DFT results

When Ba2BiInS5 in Cmc21 is calculated with HSEsol, the computed electronic band gap is 2.23 eV. In experiments on it, the band gap is 1.55 eV (UV-vis-NIR optical absorption).

We ran PBE+D3 on CsCl-type LaAg in Pm-3m and found that its cell volume per atom is 26.7 Å³ per atom. In experiments on it, the volume is 26.58 Å³/atom (diffraction).

We ran BEEF-vdW on Ba₅In₄Te₄S₇ in Imm2, orthorhombic and found that its lattice constant a is 4.449 Å, its length of lattice vector b is 40.026 Å and its c-axis length is 7.508 Å. When it is measured, a = 4.376, b = 39.11, c = 7.345 Å (293 K, diffraction, on the paper's own axes).

We ran DFT-PBE on γ-indium monoselenide and found that its lattice constant a is 4.087 Å and its c-axis length is 27.873 Å. In the lab, it shows a = 4 Å (rhombohedral, X-ray diffraction).

When rubidium tetrachlorocuprate in Cmce, orthorhombic is calculated with revTPSS, the lattice constant a is 15.791 Å, the length of lattice vector b is 7.176 Å and the c-axis length is 7.175 Å. When it is measured, a = 15.534, b = 7.197, c = 7.187 Å (diffraction, on the paper's own axes).

When Ca4GdO(BO3)3 in Cm is calculated with rVV10, the cell volume per atom is 12.7 Å³ per atom. In the lab, it shows a volume of 12.49 Å³/atom (diffraction).

We ran RPBE on BaY2ZnO5 in Pnma and found that its lattice constant a is 12.524 Å, its length of lattice vector b is 5.799 Å and its c-axis length is 7.224 Å. When it is measured, a = 12.324, b = 5.706, c = 7.068 Å (diffraction, on the paper's own axes).

When gallium trichloride in C2/m, monoclinic is calculated with vdW-DF3-opt2, the enthalpy of formation is -1.24 eV per atom. As measured, GaCl3 (C2/m) has a formation enthalpy of -525 kJ/mol (298 K, thermochemical tables).

We ran RPBE on BaHo₂ZnO₅ in Pnma, orthorhombic and found that its cell volume per atom is 14.4 Å³ per atom. Experimentally, BaHo2ZnO5 (Pnma) has a volume of 13.87 Å³/atom (diffraction).

When Ni2TiSn in Fm-3m is calculated with OFR2, the enthalpy of formation is -0.44 eV per atom. As measured, Ni2TiSn (Fm-3m) has a formation enthalpy of -187 kJ/mol (298 K, direct reaction calorimetry).

We ran DFT-HSE06 on Zn₃In₂S₆ in P3m1, trigonal and found that its computed electronic band gap is 0.79 eV. As measured, it has a band gap of 2.8 eV (optical absorption).

We ran r2SCANh on double perovskite Cs2NaFeCl6 in Fm-3m and found that its lattice constant a is 10.357 Å. When it is measured, a = 10.333 Å (X-ray powder diffraction).

We ran DFT-PBE on Tl2Te3 in Cc and found that its enthalpy of formation is -0.17 eV per atom. As measured, Tl2Te3 (C2/c) has a formation enthalpy of -90.2 kJ/mol, or -0.187 eV per atom (at 298 K, by electromotive force measurements).

When ZnSO₄·7H₂O in P2₁2₁2₁, orthorhombic is calculated with r2SCANh, the lattice constant a is 6.710 Å, the length of lattice vector b is 11.805 Å and the c-axis length is 11.974 Å.

When RbAuI₃ in C2/m, monoclinic is calculated with MS2, the enthalpy of formation is -0.69 eV per atom.

We ran r2SCAN0 on Bi₆Cu₃S₁₀I in Pnma, orthorhombic (single point on the r2SCAN geometry) and found that its computed minimum direct band gap is 2.17 eV.

We ran DFT-HSE06 on monazite neodymium phosphate and found that its lattice constant a is 6.408 Å, its length of lattice vector b is 6.990 Å, its c-axis length is 8.140 Å and its unit-cell angle β is 125.89 degrees. In experiments on it, b = 6.956 Å (powder X-ray diffraction, on the paper's own axes).

We ran optB88-vdW on antimony pentoxide in C2/c, monoclinic and found that its cell volume per atom is 11.9 Å³ per atom. Experimentally, Sb2O5 (C2/c) has a volume of 11.37 Å³/atom (diffraction).

We ran revPBE+D3 on Sc₅Sn₃ in P6₃/mcm, hexagonal and found that its enthalpy of formation is -0.76 eV per atom.

We ran r2SCAN+rVV10 on dolerophanite (copper oxysulfate) and found that its cohesive energy per atom is 4.32 eV per atom.

We ran r2SCAN+D4 on rock-salt lanthanum monosulfide in Fm-3m, cubic (remark: the same as its TO mode, since it is a metal in this method) and found that its wavenumber of the LO mode at the zone centre is 262 cm⁻¹.

When BaZnF4 in Cmc21 is calculated with PBE0, the enthalpy of formation is -3.30 eV per atom.

When rock-salt RbCl in Fm-3m is calculated with DFT-PBE, the high-frequency dielectric constant ε∞ is 2.28. In experiments on RbCl (Fm-3m), the electronic permittivity is 2.19.

When LiGdF4 in I41/a is calculated with LAK, the cell volume per atom is 12.5 Å³ per atom.

When SrCu2O2 in I41/amd is calculated with DFT-PBE, the lattice constant a is 5.554 Å and the c-axis length is 9.831 Å. As measured, it has a = 5.48 Å (single crystal, X-ray diffraction).

When chalcopyrite silver indium telluride is calculated with r2SCAN+D3, the cell volume per atom is 33.5 Å³ per atom. Measurements on it find a volume of 33.02 Å³/atom (diffraction).

We ran vdW-DF-cx on strontianite (SrCO3) in Pnma and found that its lattice constant a is 5.945 Å, its length of lattice vector b is 5.118 Å and its c-axis length is 8.404 Å. Experiment gives SrCO3 (Pnma) a = 6.027, b = 5.107, c = 8.414 Å (diffraction, on the paper's own axes).

When Fe₂CoGa in F-43m, cubic is calculated with r2SCANh, the lattice constant a is 5.766 Å.

When defect chalcopyrite mercury gallium selenide in I-4, tetragonal (geometry optimized at the r²SCAN+rVV10 level) is calculated with HSE06 with spin-orbit coupling, the computed minimum direct band gap is 1.75 eV. Experimentally, HgGa2Se4 (I-4) has a smallest direct gap of 1.95 eV (thiogallate, 300 K, optical).

We ran DFT-PBE on manganese distannide in I4/mcm, tetragonal and found that its lattice constant a is 6.671 Å and its c-axis length is 5.428 Å. Measurements on it find a = 6.66, c = 5.44 Å (CuAl2 type, X-ray diffraction).

We ran DFT-r2SCAN on BaHgSe₂ in Pmc2₁, orthorhombic and found that its cohesive energy per atom is 3.25 eV per atom.

We ran DFT-r2SCAN on perovskite potassium nickel trifluoride in Pm-3m, cubic and found that its enthalpy of formation is -2.66 eV per atom.